Calculated properties

SevenNet-l3i5 (machine-learned potential) run on Ba3LaSi8 (#65) finished: bulk modulus K = 59 GPa
DFT-PBE run on nickel disilicide (NiSi2) (#225) finished: bulk modulus K = 145 GPa
DFT-PBE run on zinc-blende aluminum phosphide, on the lattice of GaP finished: bulk modulus K = 80 GPa; vs expt.: unstrained AlP (F-43m): bulk modulus 95 GPa
MACE-MPA-0 (machine-learned potential) run on Hg3S2Se (P3m1) finished: bulk modulus K = 44 GPa
MACE-MPA-0 (machine-learned potential) run on MgHg2ZnTe4 (#25) finished: bulk modulus K = 36 GPa
DFT-PBEsol run on hexagonal tungsten carbide (#187), on the lattice of WN finished: bulk modulus K = 449 GPa; vs expt.: unstrained WC (hexagonal, P-6m2): bulk modulus 439 GPa
PET-OMat-S (machine-learned potential) run on BaLi2 (#191) finished: bulk modulus K = 9 GPa
DFT-PBE run on LiNbO3-type MgTiO3 (R3c) finished: bulk modulus K = 156 GPa; vs expt.: MgTiO3 (R-3): bulk modulus 161 GPa (single crystal, high-pressure single-crystal X-ray diffraction)
MACE-MPA-0 (machine-learned potential) run on InCrO3 (#161) finished: bulk modulus K = 184 GPa
MACE-MPA-0 (machine-learned potential) run on Sc3AlN4 (#156), on the lattice of In3AlN4 finished: bulk modulus K = 93 GPa
SevenNet-l3i5 (machine-learned potential) run on YSc2GaN4 (#139) finished: bulk modulus K = 189 GPa
PET-MAD-S 1.6 (machine-learned potential) run on MgHgSeTe (Pmm2) finished: bulk modulus K = 42 GPa
Stillinger-Weber (force field) run on HgCd3S3Se (#156) finished: bulk modulus K = 61 GPa
MACE-MPA-0+D3(BJ) (machine-learned potential) run on NaBiTi2O6 (P4mm) (remark: doubtful: it relaxed to a cell whose proportions differ from the given one's by over 8%) finished: bulk modulus K = 73 GPa
DFT (r2SCAN) run on NaCuAs (P63/mmc) finished: bulk modulus K = 45 GPa
MACE-MPA-0 (machine-learned potential) run on MnMoCS (#187) finished: bulk modulus K = 123 GPa